DFT results

Po(001) surface (Pm-3m), film thickness 9.9 Å; DFT (PBEsol); N(E) within ~0.2 eV of EF: 0.698 states/eV per atom
Pt6IrFe(100) surface (I4/mmm), film thickness 7.7 Å; hybrid DFT (HSE06); net magnetization: 0.7 Bohr magnetons per atom
Rh4YLa2Sb3 (P-4m2); hybrid DFT (HSE06); N(E) within ~0.4 eV of EF: 0.553 states/eV per atom
wurtzite LiBr; DFT (PBEsol); V/N: 25 A^3/atom; vs lab value: LiBr (Fm-3m): volume = 20.81 Å³/atom (diffraction)
Ti3Fe2Al (P4/mmm), neutral Fe-on-Ti antisite (13-fold site), 24-atom cell; LAK; N(E) within ~0.4 eV of EF: 0.633 states/eV per atom; spin polarization near the Fermi level: -0.29 %; M_tot per cell: 7.625 μB; maximum local spin moment: 2.952 μB
W3Ta(100) surface (Immm), film thickness 9.5 Å; DFT (PBEsol); N(E) within ~0.2 eV of EF: 0.797 states/eV per atom
Ni5Pt4(100) surface (I4/mmm), film thickness 11.7 Å; HSEsol (remark: doubtful: the cells may be in different spin or electronic states, so their differences needn't come from the stated change); N(E) within ~0.2 eV of EF: 0.289 states/eV per atom; spin polarization near the Fermi level: -9.89 %; maximum local spin moment: 1.288 μB
D019 Fe3Ga (P63/mmc), Mg substituting for Fe, 1 in 18; MACE-MPA-0 (machine-learned potential); substitution energy: 0.5 eV
BiSO (I4/mmm); r2SCAN+D3(BJ)-ATM; V/N: 19 A^3/atom
IrNbSr(100) surface (P4/nmm), film thickness 4.5 Å; PET-OMat-S (machine-learned potential); surface energy σ: 1.0 J m-2
Co2Ti2Y(100) surface (I4/mmm), film thickness 12.3 Å; r2SCAN+rVV10; N(E) within ~0.2 eV of EF: 0.944 states/eV per atom
monoclinic Cs3RbHg2Sn2 (Pm, No. 6), potassium substituting for rubidium, substitution level 1/4; hybrid DFT (HSE06); computed largest spacing between adjacent energy levels near the Fermi level: 0.733 eV; computed energy gap between occupied and unoccupied states: 0.733 eV
Co4LaB (P6/mmm), substitutional Ni on the Co site (Ni_Co) (6-fold site), x_Ni = 4.17%; PBEsol+DMFT; max. long-lived d moment (PM state): 1.139 μB; largest instantaneous d-electron local moment: 1.696 μB
AlAgZn2Ba4 (Pmm2); DFT (r2SCAN); V/N: 36 A^3/atom
MoTa4, (100) thin film, roughly 11 Å in thickness, a {210} face of the cubic parent, outermost tantalum substituted with nickel; vdW-DF2; N(E) within ~0.2 eV of EF: 1.046 states/eV per atom
BeLiSb (P4/nmm); DD-RSH-CAM; computed energy gap: 1.1 eV
GaPt6Hf (P4/mmm); r2SCAN+SOC; N(E) within ~0.4 eV of EF: 0.468 states/eV per atom
AlGa2Pt4Y (R-3m); rMS-RPBEl; N(E) within ~0.4 eV of EF: 0.273 states/eV per atom
Ga3SeS2 (Cm); DFT (LDA); computed min. direct gap: 1.096 eV
D019 PtCo3 (P63/mmc); DFT (r2SCAN); N(E) within ~0.4 eV of EF: 0.643 states/eV per atom; spin polarization near the Fermi level: -59.00 %; maximum local spin moment: 1.956 μB
Ni2SrSi(100) surface (Pmmn), film thickness 7.9 Å; hybrid DFT (HSE06); computed energy gap: 0.0 eV
TaHf2Se6 (C2/m), two-dimensional structure, 2 ML; r2SCAN+SOC; N(E) within ~0.2 eV of EF: 0.317 states/eV per atom
ZrMg(101) surface (P4/nmm), film thickness 8.7 Å; DFT (r2SCAN); electron work function: 3.5 eV
LaN2(010) surface (C2/c), film thickness 6.1 Å; r2SCAN+SOC; electron work function: 2.2 eV
Bi2CaO4(001) surface (C2/m), film thickness 12.2 Å; WC; computed min. direct gap: 2.265 eV
MgCa2O3(11-20) surface (P-3m1), film thickness 8.1 Å; DFT (r2SCAN); surface energy σ: 1.7 J m-2
Hf3B2Bi (P63/mmc), neutral N interstitial (N_i), 36 atoms/cell; TM; N(E) within ~0.4 eV of EF: 0.387 states/eV per atom
ZrS2, substitutional vanadium on the Zr site in a sheet, x_V = 11.1%; DFT (r2SCAN); M_tot per cell: 1 μB; maximum local spin moment: 1.119 μB
HgGeS, (11-20) film, about 9 Å thick, with Si for the outermost Ge; hybrid DFT (HSE06); CBM depth below vacuum: 4.6 eV
Y3ScIr4 (P4/mmm), (110) surface, 4.6 Å film; hybrid DFT (HSE06) (remark: doubtful: it includes the strain energy of another functional's geometry); surface energy σ: 1.5 J m-2
Ca4Zn2N2BiSb (Pm); DFT (PBEsol); isotropic aggregate VS: 2.494 km/s; ΘD (elastic): 296.1 K
Mn2SbVO6(010) surface (P21/c), film thickness 5.4 Å; DFT (r2SCAN) (remark: not the ground state); CBM depth below vacuum: 4.2 eV